Simulation summary

DFT-LDA gives rhombohedral GeBiSbS₄ (R3m) (remark: doubtful: the gap is so narrow that the bands may be inverted) a hole effective mass (harmonic mean over directions) of 0.256 m_0. DFT (PBE) gives rhombohedral Ge₂BiSb₃Te₈ (R3m) (-1% (0001) biaxial strain) a density of states within about 0.4 eV of the Fermi energy of 0.403 states/eV per atom, a strain energy per atom of 1.347 meV atom⁻¹ and a mean biaxial stress (tension positive) of -0.673 GPa. MS2 predicts that orthorhombic HfWTi₂O₈ (Cmm2) (remark: doubtful: it includes the strain energy of another functional's geometry) has a heat of formation of -2.96 eV atom⁻¹. LAK predicts that monoclinic AgCu₄Al₅ (C2/m) (remark: doubtful: it includes the strain energy of another functional's geometry) has a heat of formation of -0.11 eV atom⁻¹. DFT (PBE) gives orthorhombic WRuIr₂ (Pmm2) (-1% uniaxial deformation along [001]) an atomic volume of 14.5 Å^3/atom. DFT (PBE) predicts that CdHgSeTe (P3m1) has an atomic volume of 33.4 Å^3/atom. PET-OMat-S (machine-learned potential) predicts that rhombohedral In₃Ga₃WO₁₂ (R3) has an atomic volume of 11.8 Å^3/atom. DFT (PBE) predicts that α-GaPO₄ (P3₁21) (+0.75% (0001) biaxial strain) has an atomic volume of 13.7 Å^3/atom. Experimentally, unstrained GaPO4 (P3121) has a volume of 12.60 Å³/atom (173 K, diffraction). GLLB-SC predicts that hexagonal GeO₂ has an electron effective mass m* of 0.46 m_0. DFT (PBE) gives orthorhombic Pb₂SnTiO₆ (Pmm2) (+1.6% (001) biaxial strain) an electron effective mass m* of 0.74 m_0. PET-MAD-S 1.6 (machine-learned potential) gives cubic Lu₄Bi₃P (Pm3̄m) a heat of formation of -0.99 eV atom⁻¹. DFT (PBEsol) gives rock salt YSe (Fm3̄m) a density of states within about 0.2 eV of the Fermi energy of 0.492 states/eV per atom, a mean magnitude of the group velocity on the Fermi surface of 8.540 10⁵ m/s, an isotropic shear modulus μ (Hill approximation) of 35.01 GPa, a Young's modulus (Voigt–Reuss–Hill average) of 92.76 GPa, an elastic stiffness constant C11 of 220.4 GPa and an elastic stiffness constant C12 of 22.14 GPa. SevenNet-0 (machine-learned potential) gives tetragonal Ba₄CdO₅ (I4/mmm) a lowest optical-branch frequency at the BZ center (negative for an imaginary mode) of -162.1 cm⁻¹. DFT (PBEsol) predicts that hexagonal Hf₆NiSb₂ (P6̄2m) (-1% (0001) biaxial strain) (remark: doubtful) has a strain energy per atom of 2.961 meV atom⁻¹. PBEsol+D3(BJ) gives trigonal ordered CdS₀.₁₂₅Se₀.₅Te₀.₃₇₅ (P3m1) a calculated band gap of 0.00 eV. DFT (PBEsol) gives monoclinic TaHf₂N₃ (Cm) a heat of formation of -1.49 eV atom⁻¹.